* Pt3Ag2La [No. 65], on the lattice of LaRh2Pt3: HSE06 computed band-gap energy 0.00 eV
* Sn2ZrS3Se3 [P3m1], at 1 GPa: DSH computed band-gap energy 1.52 eV
* CrV5 [No. 123]: HSE06 computed band-gap energy 0.00 eV
* Zr4AsC2S [No. 187], on the lattice of Zr4AsN2S: PBEsol computed band-gap energy 0.00 eV
* Ag2K2Rb2AsP [No. 6]: r²SCAN computed band-gap energy 1.47 eV
* stannite-type ZnCu2SiSe4: HSE06 computed band-gap energy 1.58 eV [experiment: ZnCu2SiSe4 (wurtz-stannite, Pmn21): band gap = 2.2 eV (300 K, indirect)]
* Ag2BeGeO4 [No. 82]: HISS+SOC computed band-gap energy 3.09 eV
* wurtzite AlN [P63mc], -2.4% biaxial strain in the (11-20) plane: DD-r2SCANH computed band-gap energy 6.74 eV [experiment: unstrained AlN (wurtzite, P63mc): band gap = 6.3 eV (298 K)]
* NaSbSe2 [No. 166], on the lattice of NaGdSe2: PBEsol computed band-gap energy 0.51 eV [experiment: unstrained NaSbSe2 (Fm-3m): band gap = 1.3 eV (298 K, approximate)]
* LaGaSeS [Pm]: PBEsol computed band-gap energy 0.46 eV
* In2AuPd [No. 123]: vdW-DF-cx computed band-gap energy 0.00 eV
* HfSi3C4 [P-4m2], on the lattice of TiSi3C4: HSE06 computed band-gap energy 1.29 eV
* cubic FeBaO3, +1.2% biaxial strain in the (111) plane: HSE06 computed band-gap energy 0.00 eV
* TlAgSe [No. 62]: r²SCAN computed band-gap energy 0.91 eV
* ScInN2 [Pmmn], -2% uniaxial strain along [001]: HSE06 computed band-gap energy 3.01 eV
* Mg2Cd3SSe4 [R3m]: r2SCAN0 computed band-gap energy 2.97 eV
* Rh3Ta [No. 194]: r²SCAN computed band-gap energy 0.00 eV
* SiGeSe4O12 [P-1]: DSH computed band-gap energy 7.93 eV
* spinel Si3N4, +2.4% uniaxial strain along [001], other dimensions held: PBEsol computed band-gap energy 3.08 eV [experiment: unstrained Si3N4 (γ, spinel, Fd-3m): band gap = 5.05 eV]
* chalcopyrite MgSiAs2 [I-42d]: HSE06 computed band-gap energy 1.81 eV [experiment: optical gap = 1.83 eV (at an unstated temperature)]
* AlLa3O [No. 221]: HSE06 computed band-gap energy 0.00 eV
* ZrTe [No. 129], -2.4% biaxial strain in the (001) plane: HSE06+D3(BJ) computed band-gap energy 0.00 eV
* CaBa2Se3 [No. 164]: LC-ωPBE computed band-gap energy 7.62 eV
* Ga2In2AsSbP2 [No. 6]: HISS computed band-gap energy 1.06 eV